How well do first-principles methods describe Ba2InAlO5 (P63/mmc)?

Volume: calculated: HSE 16.28 Å³/atom; r²SCAN 16.33 Å³/atom | experiment: 15.78 Å³/atom (diffraction)